Calculated properties

compound; space group; case; functional; remark; result; measured
Bi₂FeDy₄; I4̄2d; -; PBE; -; volume 27 Å3/atom; -
ordered In₀.₅Ga₀.₂₅Al₀.₂₅P; P4̄2m; -; PBE; -; θD from elastic constants 360.6 K; -
CdCsF₂I; Pmmm; +1% biaxial strain in the (001) plane; PBE+D3(BJ); -; calculated energy gap 2.2 eV; -
GaAlInP₃; Cm; -; PBE; -; directional harmonic mean hole mass ⟨1/mh*⟩⁻¹ 0.292 mₑ; -
ordered ScIn₀.₅Ga₀.₅O₃; P3̄m1; -0.75% uniaxial strain along [0001]; PBE; -; "lattice parameter a 3.407 angstrom; cell length c 12.50 angstrom; mass per unit volume 4.897 g/cm³; ⟨dNN⟩ 2.082 angstrom; shortest In–neighbor distance in the first coordination shell 2.236 angstrom; longest In bond length in the first coordination shell 2.236 angstrom"; -
PtAg3; Pm-3m; +0.75% biaxial strain in the (001) plane; PBEsol; without LO-TO splitting; maximum zone-center phonon frequency (no LO-TO splitting) 188 cm⁻¹; -
GaTaO4; C2; -; LDA; -; volume 15 Å3/atom; -
MnPO₃; C2/m; -; LDA+U; -; magnetic moment 0.0 μ_B/atom; -
ordered AlP₀.₅As₀.₅; R3m; +3.6% biaxial strain in the (0001) plane; PBEsol; without LO-TO splitting; maximum zone-center phonon frequency (no LO-TO splitting) 407 cm⁻¹; -
Pt₂SnTaTe₈; P2/m; -; AM05; -; volume 28 Å3/atom; -
PtMnAs; F4̄3m; -; PBE; -; "mass per unit volume 9.946 g/cm³; ⟨dNN⟩ 2.602 angstrom; lattice parameter a 6.009 angstrom; average nearest-neighbor distance at the 4-coordinate As site 2.602 angstrom"; -
NiBiO₃; R3c; spins alternating (0001) planes; PBE; -; "mass per unit volume 8.965 g/cm³; ⟨dNN⟩ 2.042 angstrom"; -
Sn₈CuPd; C222; -; MACE-MPA-0 (machine-learned potential); without LO-TO splitting; maximum zone-center phonon frequency (no LO-TO splitting) 140 cm⁻¹; -
HfSi2CGe2; P3m1; -; PET-MAD-S 1.6 (machine-learned potential); -; ΔEf -0.1 eV/atom; -
CoRh; P3m1; -; r²SCAN; -; magnetic moment 1.3 μ_B/atom; -
AlScCu₂O₄; P3̄m1; -; LDA; -; ΔEf -2.4 eV/atom; -
SnHfSSe₃; P3m1; at 4.5 GPa; PBE+D3(BJ); -; volume 22 Å3/atom; -
Sb₂O₃; Pccn; +1% biaxial strain in the (010) plane, other dimensions held; PBEsol; -; "directional harmonic mean hole mass ⟨1/mh*⟩⁻¹ 0.855 mₑ; elastic strain energy 0.688 meV/atom; average in-plane normal stress (+ tensile, − compressive) 0.745 GPa"; -
beta-SiC; -; +2% uniaxial strain along [001], other dimensions held; r²SCAN; without LO-TO splitting; maximum zone-center phonon frequency (no LO-TO splitting) 782 cm⁻¹; unstrained SiC (3C (zinc blende), F-43m): highest zone-centre phonon = 797.5 cm⁻¹ (292 K, FTIR reflectance)
rhombohedral perovskite GaLaO₃; -; +1.5% uniaxial strain along [0001]; r2SCAN+D4; doubtful; directional harmonic mean hole mass ⟨1/mh*⟩⁻¹ 1.640 mₑ; -
NiTiHf₂Si₄; Pm; +5.4% shear strain between [100] and [010]; PBEsol; -; "density of electronic states g(E) within roughly 0.2 eV on either side of the Fermi level 0.536 states/eV per atom; elastic strain energy 11.28 meV/atom; τ 4.329 GPa"; -
ordered Hf₀.₂₅Ti₀.₇₅N; Cmmm; +0.75% shear strain between [100] and [010]; GFN1-xTB (tight binding); -; "elastic strain energy 0.185 meV/atom; τ 0.834 GPa"; -
HfRu2IrO8; C2/m; -1.2% uniaxial strain along [100]; LDA; -; density of electronic states g(E) within roughly 0.4 eV on either side of the Fermi level 0.648 states/eV per atom; -
SnHfO₄; R3̄m; -; vdW-DF; -; directional harmonic mean hole mass ⟨1/mh*⟩⁻¹ 1.123 mₑ; -
ordered W₀.₇₅Mo₀.₂₅O₃; Pmm2; -2.4% biaxial strain in the (001) plane, other dimensions held; PBE; -; "⟨dNN⟩ 1.810 angstrom; shortest W–neighbor distance in the first coordination shell 1.756 angstrom; longest W bond length in the first coordination shell 1.880 angstrom"; -
delafossite AlAgO₂; R3̄m; -; SevenNet-0 (machine-learned potential); -; volume 11 Å3/atom; AlAgO2 (P63/mmc): volume = 11.09 Å³/atom (diffraction)
FeCdSTe; Pmmm; -; PBEsol; -; "lattice parameter a 3.717 angstrom; unit-cell parameter b 3.898 angstrom; cell length c 5.647 angstrom; mass per unit volume 6.656 g/cm³; ⟨dNN⟩ 2.693 angstrom"; -
Pt2GeSi; Pmc21; -1.2% uniaxial strain along [001]; PET-MAD-S 1.6 (machine-learned potential); -; volume 16 Å3/atom; -
corundum-type Ti2O3; R-3c; +2% biaxial strain in the (10-10) plane; PBE; -; "elastic strain energy 8.246 meV/atom; average in-plane normal stress (+ tensile, − compressive) 6.294 GPa"; -
AlY₂Sc₂N₅; R3m; at 15 GPa; PBEsol; -; relative change in volume ΔV/V0 -6.470 %; -
Sn₇CrGe₂O₂₀; C2/m; -; r²SCAN; -; maximum site-projected spin moment 2.100 μB; -
Mg₃GeO₄; Cmmm; -; PBE+D3(BJ); doubtful; directional harmonic mean hole mass ⟨1/mh*⟩⁻¹ 1.278 mₑ; -